[PBE] ordered Ge0.25Si0.75 in Cm: unit-cell parameter a = 10.89 Å, unit-cell parameter b = 3.911 Å, c lattice constant = 12.91 Å, ρ = 2.844 g/cm3, ⟨dNN⟩ = 2.378 Å, β angle of the conventional unit cell = 90.77 °
[CHGNet 0.3.0 (machine-learned potential)] CdSeO4 in Cmcm: V/N = 15 Å3/atom
[PET-OMAD-S (machine-learned potential)] A15 Nb3Rh, +3% uniaxial strain along [110]: V/N = 17 Å3/atom [expt.: unstrained Nb3Rh (Pm-3n): volume 16.73 Å³/atom (diffraction)]
[PBE+U] Mn2InGaO5 in P63/mmc: largest single-site spin moment (m_max) = 4.590 μ_B
[PBE] cubic BaZrO3 in Pm-3m, started as Pm-3m (remark: without LO-TO splitting): highest phonon wavenumber at q = 0 (without LO–TO splitting) = 470 cm^-1 [expt.: highest zone-centre phonon 516 cm⁻¹ (cubic perovskite, single crystal, infrared reflectivity with Kramers-Kronig analysis)]
[PW91] PtNiSi2 in Pmc21: density of states within about 0.2 eV of the Fermi energy = 0.246 states/eV per atom
[WC] Sr3ZrMoO7 in I4mm: calculated Eg = 0.0 eV
[PBE] Ge2STe in Cm, -2% biaxial strain in the (100) plane: hole effective mass mh* harmonically averaged over directions = 0.362 m_e, energy relative to the unstrained structure = 5.380 meV per atom, average in-plane stress (tensile positive) = -1.699 GPa
[LDA] ZrS2, 2D sheet, -0.75% uniaxial strain along a shortest lattice vector: calculated Eg = 0.9 eV
[PBEsol] PbZnSSe in P3m1: hole effective mass mh* harmonically averaged over directions = 0.709 m_e
[WC] NbWMo2 in Cmm2: density of states within about 0.2 eV of the Fermi energy = 0.483 states/eV per atom, average Fermi velocity = 6.872 10⁵ m/s
[r2SCAN] Sc3CoC4 in Immm: density of states within about 0.2 eV of the Fermi energy = 0.330 states/eV per atom
[GFN1-xTB (tight binding)] In7PAs6 in R3: V/N = 28 Å3/atom
[LDA] Nb5N6 in P63/mcm (remark: doubtful: it includes the strain energy of another functional's geometry): enthalpy of formation = -1.7 eV/atom
[PBE] ordered YSc0.5In0.5N2 in R-3m, +3% biaxial strain in the (10-10) plane: unit-cell parameter a = 3.373 Å, c lattice constant = 33.52 Å, ρ = 5.808 g/cm3, ⟨dNN⟩ = 2.326 Å, shortest N–neighbor distance in the first coordination shell = 2.305 Å, maximum first-shell bond length around nitrogen = 2.475 Å
[revPBE+D3] Bi2Sb2S3Se3 in R3m, +1.5% uniaxial strain along [1-100]: V/N = 27 Å3/atom